PET-OMat-S (machine-learned potential) run on cubic Fe2Ta [#227] finished: energy of formation = -0.2 eV per atom [experiment: Fe2Ta (P63/mmc): formation enthalpy = -57.8 kJ/mol, or -0.2 eV/atom]
HSE06 run on orthorhombic Al3TaTi2 [#65] (remark: doubtful: it includes the strain energy of another functional's geometry) finished: energy of formation = -0.4 eV per atom
PET-OMAD-S (machine-learned potential) run on hexagonal CuSrGe [#194] finished: energy of formation = -0.4 eV per atom
SevenNet-0 (machine-learned potential) run on NiAuIn [Imma] (remark: doubtful: it relaxed to a cell whose proportions differ from the given one's by over 8%) finished: energy of formation = -0.1 eV per atom
LDA run on rhombohedral ZrNa2SeO6 [#148] (remark: doubtful: it includes the strain energy of another functional's geometry) finished: energy of formation = -2.1 eV per atom
MACE-MPA-0 (machine-learned potential) run on CrB [P63/mmc] finished: energy of formation = 0.1 eV per atom [experiment: CrB (Cmcm): formation enthalpy = -75.3 kJ/mol, or -0.39 eV/atom (298.15 K)]
HSE06 run on trigonal Hf6NO [#147] (remark: doubtful: it includes the strain energy of another functional's geometry) finished: energy of formation = -1.2 eV per atom
PET-OMAD-S (machine-learned potential) run on Ag6AsPS6 [R3] finished: energy of formation = -0.1 eV per atom
PBEsol run on orthorhombic Cu2Cs4PSb [#38] finished: energy of formation = -0.3 eV per atom
PBEsol run on triclinic Al2Ag2S2TeSe [#1], P1-type order, 50% pairs of dissimilar atoms finished: energy of formation = -0.4 eV per atom
MACE-MPA-0+D3(BJ) (machine-learned potential) run on zircon-type LuPO4 [#141] finished: energy of formation = -3.3 eV per atom [experiment: formation enthalpy = -1956 kJ/mol, or -3.378 eV/atom (powder, 298.15 K, oxide-melt solution calorimetry)]
HSE06 run on WAu5 [Cmmm] finished: energy of formation = 0.5 eV per atom
r2SCAN run on rhombohedral AlCo3Ni3Ru [#160] finished: energy of formation = 0.0 eV per atom
WC run on antifluorite Be2C finished: energy of formation = -0.3 eV per atom [experiment: formation enthalpy = -27.96 kcal/mol (298.15 K)]
PBEsol run on orthorhombic Sc4CSeS2 [#74], Imma-type order, 62% pairs of dissimilar atoms finished: energy of formation = -1.6 eV per atom
r2SCAN run on Ag3BiSe4 [C2/m] finished: energy of formation = -0.2 eV per atom